cubic copper oxide (Cu2O) in #224, (1 1 1) slab, 9.9 Å slab by DFT (PBE) -> surface energy σ 0.74 J m⁻²
CaCu5 in P6/mmm by MACE-MPA-0 (machine-learned potential) -> mean atomic volume 15.4 Å³/atom
CuAu-type PtNi by DFT (PBEsol) -> magnetization M 0.53 μ_B/atom [expt.: PtNi (disordered, Fm-3m): saturation moment per atom = 0.25 μB (disordered, vibrating sample magnetometer)]
trigonal ZrHf2BC2 in #156, Ti dopant on a Zr site (Ti_{Zr}), substitution level 1/4 by DFT (PBE) -> cell parameter a 3.295 angstrom, lattice parameter c 8.281 angstrom, average distance from the dopant site to its 6 nearest neighbors 2.312 angstrom, volumetric strain based on volume per atom -1.707 %
KBBF (KBe2BO3F2) in R32 by DFT (PBE) -> cell parameter a 4.459 angstrom, lattice parameter c 19.49 angstrom [expt.: a = 4.427, c = 18.744 Å]
matlockite (PbFCl), (1 0 0) slab, 6.0 Å slab by SevenNet-0 (machine-learned potential) -> surface energy σ 0.30 J m⁻²
monoclinic strontium calcium oxide (SrCa3O4) in #12, (0 1 0) slab, 3.4 Å slab by HSE06@PBE -> E_vac − E_VBM 4.83 eV
AlCu, (001) film, about 13 Å thick (on the ordered crystal's own axes), with Ag for the outermost Cu by PBE+D3(BJ) -> electronic DOS in a window of about ±0.2 eV centered on the Fermi energy 0.296 states/eV per atom
In3GaSe4 in Pm, sheet, 2 layers by PBE0@PBE -> calculated minimum direct band gap 2.334 eV
tetragonal Ru2Al3 intermetallic in #139, Ga dopant on an Al site (Ga_{Al}) (next to 9 Al and 5 Ru), substitution level 1/27 by DFT (r2SCAN) -> cell parameter a 3.076 angstrom, lattice parameter c 14.29 angstrom, average distance from the dopant site to its 14 nearest neighbors 2.774 angstrom, volumetric strain based on volume per atom 0.027 %
orthorhombic hafnium iridium platinum silicide (Hf2IrPtSi2) in #26, neutral Si self-interstitial (Si_{i}), 24-atom supercell, referenced to the pure elements by PET-MAD-S 1.6 (machine-learned potential) -> defect formation enthalpy ΔH_f 4.47 eV
orthorhombic AgCuNiSn intermetallic in #31 by SevenNet-l3i5 (machine-learned potential) -> polycrystalline shear modulus in the Voigt-Reuss-Hill approximation 26.45 GPa, E_VRH 73.41 GPa
trigonal GaIn2SbAs2 in #156, neutral missing Sb atom (V_{Sb}) (next to 3 Ga and 1 In), 36-atom supercell, referenced to the pure elements by DFT (r2SCAN) -> defect formation enthalpy ΔH_f 2.56 eV
orthorhombic CrCoCu intermetallic in #44, (0 1 0) slab, 8.7 Å slab by DFT (PBE) (remark: doubtful) -> surface energy σ 2.98 J m⁻²
cubic Au in #229, (1 1 0) slab, 4.7 Å slab by DFT (PBE) -> surface energy σ 0.77 J m⁻² [expt.: Au (Fm-3m): mean surface energy = 1.41 J/m² (at melting point, in vacuum, zero creep)]
orthorhombic SbSBr in #62, neutral missing Br atom (V_{Br}), simulation box of 24 atoms by PBE+D3(BJ) -> average outward relaxation of the first-neighbor shell around the defect -0.130 angstrom, largest displacement of a host atom 0.172 angstrom
niobium selenide (NbSe2), neutral missing Se atom (V_{Se}) in a sheet, with +2.4% equibiaxial in-plane strain applied to a 36-atom cell by DFT (PBEsol) -> work function 5.45 eV
rock-salt CsF in Fm-3m by HSE06@PBE -> calculated widest band gap in the vicinity of the Fermi level 7.270 eV, calculated energy gap between occupied and unoccupied states 7.270 eV [expt.: band gap = 9.9 eV]
orthorhombic BaCl2 by HSE06@PBE -> calculated minimum direct band gap 6.359 eV
orthorhombic tantalum oxide (Ta2O5) in #59, (1 0 0) slab, 9.6 Å slab by DFT (PBE) -> calculated VBM–CBM gap 2.40 eV [expt.: bulk Ta2O5 (phase not stated): band gap = 4.0 eV (approximate)]
IrCu2Al3 in Cmmm, (100) surface, 6.3 Å film by DFT (r2SCAN) (remark: doubtful: it includes the strain energy of another functional's geometry) -> surface energy σ 1.34 J m⁻²
Si4C3Ge in P-4m2, neutral Si vacancy (next to 4 C), 32-atom cell by r2SCAN+SOC -> electronic DOS in a window of about ±0.4 eV centered on the Fermi energy 0.157 states/eV per atom
trigonal Si2CGe in #156, neutral Si antisite on the Ge site (Si_{Ge}) (site 1 of 3), simulation box of 36 atoms by DFT (PBEsol) -> electronic DOS in a window of about ±0.4 eV centered on the Fermi energy 0.193 states/eV per atom
bismuth selenide (Bi2Se3), neutral missing Bi atom (V_{Bi}) in a sheet, simulation box of 35 atoms by HSEsol -> calculated widest band gap in the vicinity of the Fermi level 1.279 eV, calculated energy gap between occupied and unoccupied states 0.163 eV, largest on-site spin moment 0.228 Bohr magnetons